With PBE+D3(BJ), we obtain for Sb₈Te₃Se₉ in Pm (uniaxial strain ε = +1% along [010]) an average volume per atom of 28 Å³ per atom.
With PBE, we obtain for Sr2Hg4TlIn in R-3m (-3.6% uniaxial strain along [0001]) an average volume per atom of 28 Å³ per atom.
With PET-MAD-S 1.6+D3(BJ) (machine-learned potential), we obtain for rhombohedral SbI3 in R-3 (at 2 GPa) an average volume per atom of 37 Å³ per atom. When SbI3 (R-3) at ambient pressure is measured, the volume is 42.20 Å³/atom (diffraction).
With r2SCAN, we obtain for Sr₂ZrTiO₆ in P4/mmm an average volume per atom of 13 Å³ per atom.
With PBE+D3(BJ), we obtain for InTe in P6₃/mmc (-1.2% biaxial strain parallel to (0001)) an average volume per atom of 35 Å³ per atom. When unstrained InTe (Fm-3m) is measured, the volume is 29.22 Å³/atom (diffraction).
Calculations on Hf2Ta3WC6 in C2 with SevenNet-l3i5 (machine-learned potential) yield an average volume per atom of 12 Å³ per atom.
Calculations on hexagonal-diamond Ge in P63/mmc with PBEsol yield an average volume per atom of 23 Å³ per atom. In experiments on Ge (Fd-3m), the volume is 22.63 Å³/atom (298 K, diffraction).
Calculations on MgZnAl₄O₈ in F4̄3m (uniaxial strain ε = -1% along [001]) with PBE yield an average volume per atom of 10 Å³ per atom.
With SevenNet-l3i5 (machine-learned potential), we obtain for HfNbCN in P21/m an average volume per atom of 12 Å³ per atom.
With r2SCAN, we obtain for IrPtSi₂ in Pmn2₁ (uniaxial strain ε = +0.5% along [100]) an average volume per atom of 15 Å³ per atom.
With AM05, we obtain for B2 CoAl in Pm3̄m an average volume per atom of 11 Å³ per atom.
With PET-OMat-S (machine-learned potential), we obtain for CoNiSb6 in C2/m an average volume per atom of 24 Å³ per atom.
Calculations on PbZrO₃ in Amm2 (-0.8% biaxial strain parallel to (010)) with r2SCAN yield an average volume per atom of 15 Å³ per atom. In the lab, unstrained PbZrO3 (Amm2) shows a volume of 14.36 Å³/atom (diffraction).
With PBE, we obtain for HfSnO₄ in P2₁/m an average volume per atom of 12 Å³ per atom.
With rigid-ion Morse (force field), we obtain for SrCaSn2O6 in P4/mmm an average volume per atom of 13 Å³ per atom.
Calculations on Fe₃Co₂ in Fmmm with EAM (force field) yield an average volume per atom of 11 Å³ per atom.
With PBE, we obtain for Al an average volume per atom of 16 Å³ per atom. Experimentally, it has a volume of 16.41 Å³/atom (diffraction).
With PBEsol, we obtain for rock-salt LaTe an average volume per atom of 33 Å³ per atom. As measured, it has a volume of 33.32 Å³/atom (diffraction).
Calculations on W3Mn3B4 in Amm2 with PBEsol yield an average volume per atom of 10 Å³ per atom.
Calculations on BaFe₂TiO₆ in P4/mmm with PET-OMat-S (machine-learned potential) yield an average volume per atom of 12 Å³ per atom.
With MACE-MPA-0 (machine-learned potential), we obtain for Ti₂AuCuSi₄ in P4̄m2 (under 5 GPa) an average volume per atom of 14 Å³ per atom.
Calculations on Mn₃NiN in P4/mmm with PBE yield an average volume per atom of 11 Å³ per atom. Experimentally, Mn3NiN (Pm-3m) has a volume of 11.74 Å³/atom (diffraction).
With LDA, we obtain for Cd₄SSeTe₂ in C2/m an average volume per atom of 23 Å³ per atom.
With PBEsol, we obtain for Ti₃Mo₂Cu₅ in P3m1 (under 15 GPa) an average volume per atom of 13 Å³ per atom.